Calculated properties

| crystal | symmetry | case | theory | remark | volume [Å³ per atom] | lab value |
|---|---|---|---|---|---|---|
| FeCo | R$\bar{3}$m | - | DFT (LDA) | doubtful | 9.6 | FeCo (Pm-3m): volume = 11.66 Å³/atom (diffraction) |
| corundum-type In2O3 | R-3c | - | MACE-MPA-0 (machine-learned potential) | - | 13.2 | volume = 12.61 Å³/atom (diffraction) |
| B$_3$PAsSb | P3m1 | - | PBEsol+D3(BJ) | - | 13.9 | - |
| Sb$_2$S$_3$ | C2/m | - | PBE+D3(BJ) | - | 23.9 | Sb2S3 (Pnma): volume = 24.30 Å³/atom (diffraction) |
| ordered Mg$_{0.5}$Zn$_{0.5}$O | P3m1 | -0.75% [11$\bar{2}$0] uniaxial strain | rigid-ion Morse (force field) | - | 11.8 | - |
| SnCsBrI$_2$ perovskite | P4/mmm | - | PET-MAD-S 1.6 (machine-learned potential) | - | 45.1 | - |
| 2H-Si | - | - | vdW-DF-cx | - | 20.6 | Si (Fd-3m): volume = 20.02 Å³/atom (298 K, diffraction) |
| rock salt AgCl | Fm$\bar{3}$m | -1.5% (110) biaxial strain | PET-OMAD-S (machine-learned potential) | - | 20.0 | unstrained AgCl (Fm-3m): volume = 21.33 Å³/atom (diffraction) |